DFT results

| Crystal | Symmetry | Case | Theory | Remark | Result | experimental value |
|---|---|---|---|---|---|---|
| ZrCo2BSi | I4mm | - | DFT-PBEsol | - | electronic DOS in a window of about ±0.2 eV centered on the Fermi energy 0.523 states/eV per atom; GH 138.4 GPa; E_Hill 344.5 GPa; C11 377.8 GPa; C12 158.8 GPa; C13 150.9 GPa | - |
| CaCdVO4 | Cm | - | revPBE0 | - | net magnetic moment μ 0.14 Bohr magnetons per atom | - |
| scheelite-type LuVO4 | I41/a | +4.5% shear strain between [100] and [001] | hybrid DFT (HSE06) | - | calculated minimum direct band gap 4.169 eV | unstrained LuVO4 (I41/amd): band gap = 3.8 eV (single crystal) |
| Ta3Ru4Cu | Pmmm | +4.5% uniaxial strain along [001] | hybrid DFT (HSE06) | - | lowest zone-centre optic mode frequency (negative when imaginary) 83.69 cm-1 | - |
| V3W5 | P4/mmm | - | DFT-PBEsol | without LO-TO splitting | maximum zone-center phonon frequency (no LO-TO splitting) 324 cm-1 | - |
| dinickel silicide | Pmmn | - | PET-OMat-S (machine-learned potential) | - | V/N 11.1 A^3/atom | Ni2Si (P63/mmc): volume = 10.22 Å³/atom (diffraction) |
| Ag2HgGeTe4 | I-42m | (100) plane strained biaxially by +1.5% | DFT (r2SCAN) | - | lattice constant c 12.90 Å; crystal density 6.367 g cm⁻³; average nearest-neighbor distance 2.702 Å; shortest Ag–neighbor distance in the first coordination shell 2.776 Å; longest Ag bond length in the first coordination shell 2.780 Å; perpendicular strain ε⊥ along the (100) normal -2.074 % | - |
| MgZnCuInS4 | I-4 | - | DFT-PBEsol | - | bulk elastic modulus 71 GPa | - |
| TaW2N3 | R32 | - | SOGGA | - | polycrystalline longitudinal sound velocity 6.511 km s⁻¹; transverse sound velocity vt of the polycrystalline aggregate 3.619 km s⁻¹; Debye temperature from elastic constants 553.3 K | - |
| Ca4SbTe2Cl | I4/mmm | - | hybrid DFT (HSE06) | - | formation enthalpy -1.74 eV per atom | - |
| SrCaPBr | R3m | on the lattice of SrCaAsBr | hybrid DFT (HSE06) | - | calculated bandgap energy 2.49 eV | - |
| Sr4As2HBr | R-3m | - | DFT-PBEsol | - | low-frequency dielectric constant 19.0 | - |
| PtTe | R-3m | (0001) plane strained biaxially by +1.6% | HSE06+D3(BJ) | without LO-TO splitting | maximum zone-center phonon frequency (no LO-TO splitting) 192 cm-1 | PtTe (R-3m): highest zone-centre phonon = 185.1 cm⁻¹ (film, Raman) |
| TaRh2Zn | P4/mmm | - | hybrid DFT (HSE06) | - | lowest zone-centre optic mode frequency (negative when imaginary) 93.02 cm-1 | - |
| Pb2CdSnTe4 | R3m | +2% strain along [0001], no Poisson relaxation | DFT (r2SCAN) | - | elastic strain energy 1.703 meV/atom; uniaxial stress (tension positive) 0.727 GPa | - |
| GaAlPSb | P-4m2 | - | DFT (r2SCAN) | - | C13 48.69 GPa; C33 110.5 GPa; C44 51.95 GPa; polycrystalline Poisson's ratio ν (Hill average) 0.246; empirical-model Hv 6.341 GPa; polycrystalline longitudinal sound velocity 5.433 km s⁻¹ | - |
| NbMoNiAl | F-43m | - | DFT (LDA) | - | electronic DOS in a window of about ±0.2 eV centered on the Fermi energy 0.626 states/eV per atom; avg. Fermi velocity vF 2.538 10⁵ m/s | - |
| ZrTi5AgIn | Pmm2 | - | DFT (r2SCAN) | - | crystal density 6.348 g cm⁻³; average nearest-neighbor distance 2.659 Å; a-axis length 5.234 Å; b lattice parameter 5.261 Å; lattice constant c 5.255 Å; average distance between Zr and its 14 nearest neighbours 3.064 Å | - |
| W2IrCu | Cmmm | - | PET-MAD-S 1.6 (machine-learned potential) | - | GH 104.3 GPa; E_Hill 276.9 GPa; polycrystalline Poisson's ratio ν (Hill average) 0.327; polycrystalline longitudinal sound velocity 4.751 km s⁻¹; transverse sound velocity vt of the polycrystalline aggregate 2.408 km s⁻¹; Debye temperature from elastic constants 330.4 K | - |
| VNiIrPt | Pmmm | - | AM05 | - | V/N 13.0 A^3/atom | - |
| Mg4ZnO5 | I4/mmm | (001) plane strained biaxially by +1.2% | HSE06+BSE | - | real part of the complex refractive index at 589 nm with excitonic effects 1.905 | - |
| MgMoN2 | P63/mmc | - | AM05 | - | low-frequency dielectric constant 15.3 | - |
| TiTa2SiC4 | P3m1 | - | HSEsol | - | electronic DOS in a window of about ±0.2 eV centered on the Fermi energy 0.171 states/eV per atom; GH 87.96 GPa; E_Hill 232.4 GPa; C11 364.3 GPa; C12 140.1 GPa; C13 141.0 GPa | - |
| InAu2Sb | R-3m | - | BEEF-vdW | - | V/N 24.6 A^3/atom | - |